Calculated properties

Formula	Symmetry	System	observed	Method	Result
CO2	P6222	-	CO2 (Pa-3): volume 14.82 Å³/atom (150 K, diffraction)	MACE-MPA-0 (machine-learned potential)	average volume per atom 8.6 A^3/atom
ZnScSi	P-6m2, hexagonal	titanium dopant on a scandium site, x_Ti = 16.7%	-	DFT (LDA)	electronic density of states near the Fermi level (within about 0.4 eV) 0.416 states/eV per atom
Pd2SrAsP	I4mm, tetragonal	neutral arsenic-on-phosphorus antisite, relative to the pure elements, supercell of 25 atoms	-	PET-MAD-S 1.6 (machine-learned potential)	formation energy E_f 0.13 eV
HfZrCN	P4/mmm	-	-	PET-MAD-S 1.6 (machine-learned potential)	average volume per atom 12.3 A^3/atom